Calculated properties

[r2SCAN] AlGeS (Cmcm, no. 63): mean atomic volume = 30.0 Å³/atom
[r²SCAN+rVV10] HfSb2 (Immm, no. 71), spin-restricted: mean atomic volume = 24.6 Å³/atom; vs measured: HfSb2 (Pnnm): volume 24.00 Å³/atom (diffraction)
[r2SCAN] W3NiB3 (Cmcm, no. 63): mean atomic volume = 10.3 Å³/atom
[r2SCAN] Ti4C3Bi (R-3m, no. 166): mean atomic volume = 13.1 Å³/atom
[r2SCAN] TaVSi (Fmmm, no. 69), spin-restricted: mean atomic volume = 14.7 Å³/atom
[r2SCAN] CrMn2B4 (Immm, no. 71): mean atomic volume = 8.1 Å³/atom
[r2SCAN] ordered Hf0.25Ti0.75 (P63/mmc, no. 194): mean atomic volume = 18.6 Å³/atom
[r2SCAN] BaMo3O10 (P21/c, no. 14): mean atomic volume = 13.9 Å³/atom